First-principles data

HSE gives Sc2SbS3Br3 (space group P21/m) a calculated VBM–CBM gap of 2.22 eV.
HSE predicts that SrIF (space group R-3m) has a calculated VBM–CBM gap of 4.13 eV.
r2SCAN+rVV10 gives Zn(ClO$_{4}$)$_{2}$ (space group R-3) a calculated VBM–CBM gap of 5.66 eV.
r2SCAN+rVV10 gives KNaPdS$_{2}$ (space group Pmmn) a calculated VBM–CBM gap of 1.03 eV.
r²SCAN predicts that V$_{5}$Sb$_{4}$ (space group I4/m) (NM calculation) has a calculated VBM–CBM gap of 0.00 eV.
r2SCAN+rVV10 gives MnPtSe$_{3}$ (space group R-3) a calculated VBM–CBM gap of 0.35 eV.
GGA-PBE gives BaOs$_{4}$B$_{4}$ (space group P4$_{2}$/n) a calculated VBM–CBM gap of 0.00 eV.
HSE gives CaAuSb (space group P6$_{3}$mc) a calculated VBM–CBM gap of 0.00 eV.
HSE gives BaSiN2 (space group C2/c) a calculated VBM–CBM gap of 3.32 eV. In the lab, BaSiN2 (Cmce) shows a band gap of 4.1 eV (powder, diffuse reflectance).
HSE predicts that MgIn2S4 (space group Imma) has a calculated VBM–CBM gap of 2.04 eV.
HSE gives SrYb$_{2}$F$_{6}$ (space group P-6) a calculated VBM–CBM gap of 2.10 eV.
HSE predicts that O6PaScSr2 (space group #14) has a calculated VBM–CBM gap of 5.43 eV.
r2SCAN+rVV10 gives RbCuCl$_{4}$ (space group C2/c) a calculated VBM–CBM gap of 0.88 eV.
HSE gives Ba2BiI (space group R-3m) a calculated VBM–CBM gap of 1.36 eV.
HSE predicts that AcCl$_{2}$F (space group P6$_{3}$/mmc) has a calculated VBM–CBM gap of 6.05 eV.
HSE gives CsMn$_{2}$F$_{5}$ (space group Pmmm) a calculated VBM–CBM gap of 4.88 eV.
HSE gives Sr$_{2}$ZrSnO$_{6}$ (space group P2$_{1}$/c) a calculated VBM–CBM gap of 5.94 eV.
DD-r2SCANH with spin-orbit coupling predicts that Li$_{2}$CdSnS$_{4}$ (space group Pmn2$_{1}$) has a calculated VBM–CBM gap of 3.78 eV. Measurements on it find a band gap of 3.26 eV (powder, diffuse reflectance).
r2SCANh predicts that AgCuS (space group Cmcm) has a calculated VBM–CBM gap of 1.60 eV. As measured, AgCuS (room-temperature orthorhombic (beta), Cmc21) has a band gap of 0.9 eV (optical diffuse reflectance).
r²SCAN gives KB$_{2}$O$_{3}$F (space group P3) a calculated VBM–CBM gap of 6.08 eV.
r2SCANh predicts that PbCdMo2O8 (space group I-4) has a calculated VBM–CBM gap of 2.82 eV.
HSE gives IrTe$_{2}$Br (space group Cmcm) a calculated VBM–CBM gap of 0.75 eV.
r²SCAN gives Ca (space group Im-3m) a calculated VBM–CBM gap of 0.00 eV. When Ca (Fm-3m) is measured, the band gap is 0 eV (a metal, no gap).
HSE06+D3 gives LaBiO$_{2}$Se (space group Cmcm) a calculated VBM–CBM gap of 2.85 eV.
r²SCAN predicts that Cu2FeSnS4 (space group I-42m) has a calculated VBM–CBM gap of 0.54 eV. Measurements on it find a band gap of 1.3 eV.
r2SCAN+U predicts that MgMn$_{2}$(BO$_{3}$)$_{2}$ (space group P2$_{1}$2$_{1}$2) has a calculated VBM–CBM gap of 3.51 eV.
GGA-PBE gives HfB (space group R-3m) a calculated VBM–CBM gap of 0.00 eV. In experiments on HfB (phase not stated), the band gap is 0 eV (a metal, no gap).
HSE gives Mg$_{5}$TeO$_{6}$(TeO$_{3}$)$_{2}$ (space group P3) a calculated VBM–CBM gap of 4.86 eV.
HSE gives LiBaP (space group P-6m2) a calculated VBM–CBM gap of 1.36 eV.
HSE predicts that NaO$_{2}$ (space group Immm) has a calculated VBM–CBM gap of 1.46 eV.
HSE predicts that FeRuO$_{4}$ (space group P2$_{1}$/c) has a calculated VBM–CBM gap of 1.75 eV.
HSE gives Ba$_{2}$InNbO$_{6}$ (space group Fm-3m) a calculated VBM–CBM gap of 5.20 eV.